crystal & symmetry & system & experiment & theory & remark & result \\
\hline
CsCl2 & C2/m & - & - & r²SCAN & - & formation energy -1.56 eV atom⁻¹ \\
BaKSb & F$\bar{4}$3m, No. 216 & - & - & HSE & - & theoretical minimum direct energy gap 1.961 eV; G$_{VRH}$ 10.34 GPa; Hill Young's modulus E$_H$ 26.54 GPa; elastic modulus C$_{11}$ 37.27 GPa; elastic modulus C$_{12}$ 11.91 GPa; elastic modulus C$_{44}$ 9.02 GPa \\
Cd2Sn3O8 & C2/m & - & - & MACE-MPA-0 (machine-learned potential) & - & formation energy -1.63 eV atom⁻¹ \\
Cu$_6$AlIr & P4/mmm, No. 123 & - & - & r²SCAN & - & formation energy -0.06 eV atom⁻¹ \\
In$_2$Ti$_2$N & R$\bar{3}$m, No. 166 & - & - & r²SCAN & - & unit-cell parameter a 3.138 Å; c-axis lattice parameter 28.96 Å; density 6.845 g/cm^3; average nearest-neighbor distance ⟨d$_{NN}$⟩ 2.390 Å \\
Pd$_5$Mn & Cmmm, No. 65 & - & - & LDA & - & theoretical bandgap energy 0.00 eV \\
Mg2AgInSe4 & I-42m & +1.5% biaxial strain in the (100) plane & - & DD-r2SCANH & - & theoretical bandgap energy 2.59 eV \\
CuNiZr & I4mm, No. 107 & - & - & r²SCAN & - & formation energy -0.28 eV atom⁻¹ \\
Zn$_2$NiHf & F$\bar{4}$3m, No. 216 & - & - & HSE & - & theoretical bandgap energy 0.00 eV \\
AlMoFe & P$\bar{3}$m1, No. 164 & - & - & LDA & not the ground state; doubtful: it includes the strain energy of another functional's geometry & excess enthalpy over a mechanical mixture of P$\bar{3}$m1 Fe$_2$Al and P$\bar{3}$m1 Mo$_2$Al 103.3 meV/atom \\
CuAuY$_2$Ge$_2$ & P3m1, No. 156 & - & - & HSE & doubtful: it includes the strain energy of another functional's geometry & formation energy -0.85 eV atom⁻¹ \\
ordered Ta$_{1.5}$Nb$_{0.5}$W & P4/mmm, No. 123 & - & - & SevenNet-0 (machine-learned potential) & - & V/N 17.4 Å³ per atom \\
CoMn & P$\bar{6}$m2, No. 187 & - & - & LDA & - & density of states within about 0.2 eV of the Fermi energy 1.231 states/eV per atom; average electron speed at the Fermi level 3.330 10⁵ m/s \\
Rh$_4$TiHf$_3$As$_4$ & P$\bar{4}$3m, No. 215 & - & - & EV93 & - & theoretical minimum direct energy gap 1.013 eV \\
TiWP2 & P-3m1 & - & - & GGA-PBEsol & - & formation energy -0.87 eV atom⁻¹ \\
Zn$_5$HgTe$_6$ & P3m1, No. 156 & - & - & r2SCAN+rVV10 & - & directional harmonic mean hole mass ⟨1/m$_h$*⟩⁻¹ 0.263 m₀ \\
Cu$_2$NiBa & R3m, No. 160 & - & - & r²SCAN & - & min. optical phonon freq. at Γ (imag. as negative) 41.41 cm-1 \\
Al$_3$PtWTi & Amm2, No. 38 & uniaxial strain ε = -1% along [010] & - & r2SCAN+SOC & - & density of states within about 0.2 eV of the Fermi energy 0.311 states/eV per atom; energy difference ΔE with respect to the unstrained lattice 0.565 meV/atom; uniaxial stress (+ tensile, − compressive) -1.343 GPa \\
SnCdLiNaS$_3$Se & P1, No. 1 & - & - & HSE & - & theoretical bandgap energy 2.49 eV \\
PtMgSrGe$_2$ & I$\bar{4}$m2, No. 119 & - & - & GGA-PBEsol & - & electron-phonon resistivity at 300 K 18.1 μΩ-cm \\
WV & Fd$\bar{3}$m, No. 227 & at the lattice parameters of TaW & - & GGA-PBEsol & - & density of states within about 0.2 eV of the Fermi energy 1.127 states/eV per atom; average electron speed at the Fermi level 4.247 10⁵ m/s \\
Au$_2$Ti & I4/mmm, No. 139 & - & - & GGA-PBEsol & - & min. optical phonon freq. at Γ (imag. as negative) 120.3 cm-1 \\
Ge$_3$Pb$_6$C & R3m, No. 160 & - & - & PET-OMAD-S (machine-learned potential) & - & incompressibility 40 GPa \\
ordered Mg$_{0.75}$Zn$_{0.25}$O & Cmmm, No. 65 & at p = 4 GPa & - & PET-MAD-S 1.6 (machine-learned potential) & - & V/N 9.2 Å³ per atom \\
SrMg3SnN4 & Cm & +0.75% biaxial strain in the (001) plane & - & rMS-RPBEl & - & theoretical bandgap energy 1.01 eV \\
Al$_2$MgSe$_4$ & I$\bar{4}$, No. 82 & - & - & PET-OMat-S (machine-learned potential) & - & formation energy -0.99 eV atom⁻¹ \\
Ni$_3$Ti$_2$ZrSi$_3$ & P3m1, No. 156 & (0001) in-plane biaxial strain of +3% & - & r²SCAN & - & min. optical phonon freq. at Γ (imag. as negative) 115.1 cm-1 \\
NbSb$_4$ & C2/c, No. 15 & - & - & r²SCAN & - & V/N 28.3 Å³ per atom \\
MgCd2HgTe4 & P-42m & - & - & HISS & - & min. optical phonon freq. at Γ (imag. as negative) 31.12 cm-1 \\
BiIn$_2$SbO$_8$ & Immm, No. 71 & - & - & TASK & - & average electron effective mass 0.21 m₀ \\
BaO3 & Aea2 & at 2.5 GPa & - & GGA-PBEsol & - & V/N 15.6 Å³ per atom \\
ordered Si$_{0.5}$Ge$_{0.5}$ & P3m1, No. 156 & (0001) in-plane biaxial strain of +4.5% & Si0.5Ge0.5 (diamond-type random alloy, Fd-3m): highest zone-centre phonon = 490 cm⁻¹ (film, 300 K, Raman scattering) & GFN1-xTB (tight binding) & without LO-TO splitting & maximum zone-center phonon frequency (no LO-TO splitting) 316 cm-1 \\